Computed values

compound & symmetry & system & expt. & functional & remark & result \\
\hline
BaGa2B2O7 & Cmcm, #63 & - & - & DFT (r2SCAN) & - & ΔHf -2.59 eV/atom \\
SnZrO3 & Amm2 & - & - & DFT (PBEsol) & - & D_calc 6.017 g/cc; average nearest-neighbor distance ⟨dNN⟩ 2.040 Å; unit cell dimension a 4.038 Å; lattice constant b 5.874 Å; c 6.002 Å; mean bond length between the Sn site and its 5 nearest neighbours 2.464 Å \\
Sn3Pb3STe5 & Cm, #8 & - & - & hybrid DFT (HSE06) & - & minimum first-shell distance around Sn 2.630 Å; d_max from Sn to its first coordination shell 3.647 Å \\
Rh7Cd & Fm-3m, #225 & - & - & PET-OMat-S (machine-learned potential) & - & longitudinal sound speed in the polycrystalline material 5.500 km s⁻¹; vt (polycrystal) 3.058 km s⁻¹; θD from the mean sound velocity 414.1 K \\
Ca2ScTaO6 & Fm-3m, #225 & - & - & hybrid DFT (HSE06) & doubtful: two programs disagree under PBEsol & computed bandgap energy 4.76 eV \\
B6NP4As & P3m1, #156 & pressure: 5 GPa & - & DFT-LDA & - & computed Eg^dir 0.330 eV \\
Cd2Zn4SeTe5 & P3m1, #156 & - & - & PET-OMat-S (machine-learned potential) & without LO-TO splitting & highest optical phonon frequency at Γ 206 cm^-1 \\
Ba2SrIrS6 & Fm-3m & - & - & r²SCAN+SOC & doubtful: a missing or small moment may come from starting with too little spin, or none & density of states N(E) averaged over approximately EF ± 0.2 eV 1.145 states/eV per atom \\
C16H11ClO & P1, #1 & (001) biaxial strain, ε∥ = +1%, ε⊥ = 0 & - & r²SCAN+D3(BJ) & doubtful & electron effective mass 5.96 m0 \\
LiBSe2 & I-42d & -1.5% uniaxial strain along [001] & - & DFT (r2SCAN) & - & mh* (harmonic average over directions) 0.389 m0; median energy of optical transitions 6.388 eV; elastic strain energy 0.566 meV atom⁻¹; uniaxial stress (+ tensile, − compressive) -0.612 GPa \\
Y2MnAl4Ge2 & I4/mmm, #139 & - & - & DFT (r2SCAN) & - & density of states N(E) averaged over approximately EF ± 0.2 eV 0.347 states/eV per atom; spin polarization near the Fermi level -29.46 %; largest atomic spin magnetic moment 2.018 Bohr magnetons \\
Cu2CdGeS2Te2 & Fmm2, #42 & uniaxial [001] strain of +1.5% & - & hybrid DFT (HSE06) & - & d_max from Cd to its first coordination shell 2.787 Å \\
α-gallia & - & +2.25% shear, axes [11-20] and [1-100] & Ga2O3 (R-3c): refractive index 2.01 (film, 269 nm, at 633 nm, spectroscopic ellipsometry) & HSE06+BSE & - & spectral reflectance at 589 nm 12.54 %; n at 589 nm 2.096 \\
TiNb11 & Cmmm, #65 & uniaxial [100] strain of -3% & - & HISS & - & computed bandgap energy 0.00 eV \\
TiMo5Ir2 & P-4m2, #115 & - & - & hybrid DFT (HSE06) & - & computed bandgap energy 0.00 eV \\
Sb6TeSe3 & Pm, #6 & ε_biax = +1.2% in the (100) plane & - & DFT (PBEsol) & - & average volume per atom 28.5 Å^3/atom \\
KCdCrBr6 & P312 & -1% biaxial strain in the (0001) plane & - & DFT (PBEsol) & - & total magnetic moment per atom 0.33 μB/atom \\
Ag2BiSbO4 & C2, #5 & - & - & DFT-LDA & doubtful: it relaxed to a cell whose proportions differ from the given one's by over 8% & mh* (harmonic average over directions) 0.970 m0 \\
C18H10Se4 & P-1, #2 & - & - & r²SCAN+D3(BJ) & - & average volume per atom 12.2 Å^3/atom \\
PbZnSbF & P4/nmm & - & - & DFT (PBEsol) & - & average volume per atom 21.2 Å^3/atom \\
Au3Pd7 & C2/m & - & - & EAM (force field) & - & bulk modulus B 181 GPa \\
C2H10N2O5 & P21212 & at 2 GPa & C2H10N2O5 (P21212) at ambient pressure: volume 8.26 Å³/atom (diffraction) & rVV10 & - & average volume per atom 7.6 Å^3/atom \\
L12 Pt3Al & - & ε_biax = -0.8% in the (110) plane & - & DFT (PBEsol) & - & density of states N(E) averaged over approximately EF ± 0.2 eV 0.646 states/eV per atom; average electron speed at the Fermi level 3.899 10⁵ m/s; elastic strain energy 2.596 meV atom⁻¹; average in-plane stress (σxx + σyy)/2 (tensile > 0) -3.583 GPa \\
RuCo2GeSi2 & Amm2, #38 & uniaxial [001] strain of +1% & - & DFT (r2SCAN) & - & density of states N(E) averaged over approximately EF ± 0.2 eV 0.226 states/eV per atom; spin polarization near the Fermi level 33.69 %; largest atomic spin magnetic moment 1.041 Bohr magnetons; elastic strain energy 0.714 meV atom⁻¹; uniaxial stress (+ tensile, − compressive) 1.907 GPa \\